Computed values

At the HSE06@PBE level, AlGaIn2N4 [Pm, No. 6] (+1% uniaxial strain parallel to [001]) shows a theoretical energy gap of 1.70 eV.
Measurements on unstrained Zr0.5Ti0.5O2 (alloy, Pbcn) find a band gap of 3.65 eV (diffuse reflectance at room temperature). At the GGA-PBEsol level, ordered Zr0.5Ti0.5O2 [P2/c, No. 13] ((001) biaxial strain, ε = -2.4%) shows a theoretical energy gap of 2.98 eV.
At the GGA-PBE level, a 2D slab of MoW3S7Te (strained -1.2% along both in-plane axes) shows a theoretical energy gap of 1.71 eV.
Measurements on Ba0.5Sr0.5TiO3 (alloy, Pm-3m) find an optical gap of 3.2 eV (film, spin-coated at 8000 rpm on Si, annealed at 850 C, Tauc plot from reflectance). According to MS2, Ti2SrBaO6 [Pm, No. 6] (+1.5% uniaxial strain parallel to [010]) (remark: doubtful: the cells may differ in a second way, such as a distortion that only some of them made, so their differences needn't come from the stated change) has a theoretical energy gap of 2.18 eV.
Experiment gives AgCl (rock-salt, Fm-3m) a band gap of 3.2 eV (300 K, indirect). According to PW91, AgCl [F-43m, No. 216] has a theoretical energy gap of 1.24 eV.
At the GGA-PBE level, PbGeSi14 [P-42m] (+2% biaxial strain in the (100) plane) (remark: doubtful: so small a gap may close between the k-points) shows a theoretical energy gap of 0.08 eV.
In experiments on GeO2 (P3221), the band gap is 6.6 eV (hexagonal, quartz type). At the GW (G0W0 from PBEsol) level, alpha-quartz GeO2 shows a theoretical energy gap of 5.97 eV.
According to DFT-LDA, Sn4S2SeTe [Pm, No. 6] ((100) biaxial strain, ε = +0.5%) has a theoretical energy gap of 0.47 eV.
According to GGA-PBE, Zr3Si3N8 [R3, No. 146] has a theoretical energy gap of 2.44 eV.
According to HSE, ordered InSe0.5S0.5 [P-3m1, No. 164] ((0001) biaxial strain, ε = -3%) has a theoretical energy gap of 1.76 eV.
In experiments on unstrained Cr5B3 (I4/mcm), the band gap is 0 eV (metallic, no gap). At the GGA-PBE level, Cr5B3 [I4/mcm, No. 140] (-2.4% uniaxial strain parallel to [001]) shows a theoretical energy gap of 0.00 eV.
According to GGA-PBEsol, NbGeO4 [P2/c, No. 13] has a theoretical energy gap of 0.00 eV.
According to DFT-LDA, ZnGeO2 [Cmc21, No. 36] has a theoretical energy gap of 1.24 eV.
At the GGA-PBEsol level, CuRb5Se3 [P-62m, No. 189] ((11-20) biaxial strain, ε = +1%) shows a theoretical energy gap of 0.33 eV.
In experiments on SnO2 (P42/mnm), the band gap is 3.7 eV (n-type). At the DFT-LDA level, SnO2 [Fm-3m, No. 225] (at the lattice parameters of VO2) shows a theoretical energy gap of 3.08 eV.
At the GGA-PBEsol level, ordered Nb0.8Ta0.2N [R-3m, No. 166] shows a theoretical energy gap of 0.00 eV.